Simulation summary

Sb2Se2Te (space group R-3m), -1% (0001) biaxial strain
functional: PBE+D3(BJ)
calculated VBM–CBM gap: 0.16 eV

HgAgBr2 (space group R3m)
functional: PET-MAD-S 1.6 (machine-learned potential)
remark: doubtful: it relaxed to a cell whose proportions differ from the given one's by over 8%; without LO-TO splitting
maximum zone-center phonon frequency (no LO-TO splitting): 157 1/cm

ScHf3N4 (space group Pm-3m), lattice parameters set to Hf3TiN4 values
functional: AM05
mean density of states in a window of roughly ±0.2 eV centred on E_F: 0.248 states/eV per atom

AlInO3 (space group P63/mmc), uniaxial strain ε = +1% along [0001]
functional: PBEsol
remark: without LO-TO splitting
maximum zone-center phonon frequency (no LO-TO splitting): 742 1/cm

Zn2Cd5SSe6 (space group R3m)
functional: MACE-MPA-0 (machine-learned potential)
remark: without LO-TO splitting
maximum zone-center phonon frequency (no LO-TO splitting): 260 1/cm

beta-silicon carbide, uniaxial strain ε = -3% along [110]
functional: Vashishta (force field)
volume: 10.2 A^3/atom
experimental value: unstrained SiC (F-43m): volume 10.35 Å³/atom (diffraction)

Pt2CoRuSi8 (space group P4mm)
functional: MACE-MPA-0 (machine-learned potential)
volume: 15.2 A^3/atom

ZnCdSeS (space group Pmm2), -2% (001) biaxial strain
functional: r2SCAN
strain energy per atom: 3.937 meV atom⁻¹
mean in-plane stress σ_∥ (positive = tensile): -1.348 GPa

Ni2Co4Ru (space group Cm), (010) in-plane biaxial strain of +1.6%, no out-of-plane cell relaxation
functional: LDA
net magnetization: 0.99 μ_B/atom

MgAgB2 (space group P-6m2), at 6 GPa
functional: PET-MAD-S 1.6 (machine-learned potential)
volume: 12.0 A^3/atom

PtHf4C4Sn (space group P3m1)
functional: PET-OMat-S (machine-learned potential)
remark: without LO-TO splitting
maximum zone-center phonon frequency (no LO-TO splitting): 657 1/cm

NaLaNi4Si2 (space group P-6m2)
functional: PBEsol
volume: 17.0 A^3/atom

Mg7Li (space group P-6m2), +0.5% (0001) biaxial strain
functional: PBEsol
volume: 22.2 A^3/atom

NiPtSi2 (space group P21), +2% (001) biaxial strain
functional: PBEsol
remark: doubtful
strain energy per atom: 6.602 meV atom⁻¹

Bi2InGaO6 (space group P-3m1)
functional: MACE-MPA-0 (machine-learned potential)
formation energy per atom: -1.24 eV per atom

TiSe2O6 (space group P21/c), -3% (100) biaxial strain
functional: SevenNet-0 (machine-learned potential)
strain energy per atom: 4.166 meV atom⁻¹
mean in-plane stress σ_∥ (positive = tensile): -1.494 GPa

VWO4 (space group Pmn21), +1.5% (010) biaxial strain
functional: rSCAN
net magnetization: 0.34 μ_B/atom

MoRe3 (space group P-6m2)
functional: MACE-MPA-0 (machine-learned potential)
ΔE (vs. Pmm2 phase): -1.93 meV atom⁻¹

InBiN2 (space group R-3m)
functional: LDA
remark: doubtful: it includes the strain energy of another functional's geometry
formation energy per atom: 0.35 eV per atom

Fe4Mn3NaO12 (space group Im-3)
functional: PBE+U
volume: 10.4 A^3/atom

VO2 (space group I4/mmm)
functional: r2SCAN
mean density of states in a window of roughly ±0.4 eV centred on E_F: 0.317 states/eV per atom
electron spin polarization in an energy window around E_F: 97.72 %
largest single-site spin moment (m_max): 1.048 μB

CuMgPCl (space group Pmm2), 6 GPa
functional: LDA (VWN)
mean density of states in a window of roughly ±0.2 eV centred on E_F: 0.213 states/eV per atom
mean magnitude of the group velocity on the Fermi surface: 5.172 10⁵ m/s

V2O5 (space group Cmcm)
functional: HSE06
calculated smallest direct gap: 3.797 eV
experimental value: V2O5 (Pmmn): smallest direct gap 2.3 eV (powder, diffuse reflectance)

CuPt-ordered InP0.5As0.5
functional: SevenNet-l3i5 (machine-learned potential)
ΔE (vs. P3m1 phase): -0.35 meV atom⁻¹

ordered SnS1.25Se0.75 (space group Cm), -0.8% (001) biaxial strain
functional: PBEsol
cell length a: 12.74 Å
b lattice parameter: 7.362 Å
c: 7.471 Å
calculated density: 5.020 g/cc
average nearest-neighbor distance ⟨d_NN⟩: 2.602 Å
shortest bond length from Sn to its first coordination sphere: 2.563 Å

MoVAuC2 (space group Pnnm)
functional: PBE
cell length a: 7.535 Å
b lattice parameter: 10.84 Å
c: 2.847 Å

ordered Ta0.2Nb0.8N (space group Cm), (001) in-plane biaxial strain of +3%, no out-of-plane cell relaxation
functional: rev-vdW-DF2
mean density of states in a window of roughly ±0.2 eV centred on E_F: 0.093 states/eV per atom

Al2InScN4 (space group P1), P1 ordering, 67% unlike pairs
functional: PBE
conduction-band effective mass: 0.30 mₑ

Al2BiLaO6 (space group R32), (0001) in-plane biaxial strain of +1.5%, no out-of-plane cell relaxation
functional: PBE
conduction-band effective mass: 0.34 mₑ

AlInPAs (space group Pmm2)
functional: GW (G0W0@LDA)
calculated VBM–CBM gap: 1.26 eV

BN, sheet, +1.6% biaxial strain in its plane
functional: HSE06
electron affinity (EA): 0.97 eV

AlCuC2O6 (space group R-3)
functional: MACE-MPA-0 (machine-learned potential)
elastic stiffness c11: 230.8 GPa
elastic stiffness c12: 76.58 GPa
elastic stiffness c13: 51.40 GPa
elastic stiffness c33: 109.3 GPa
elastic stiffness c44: 1.18 GPa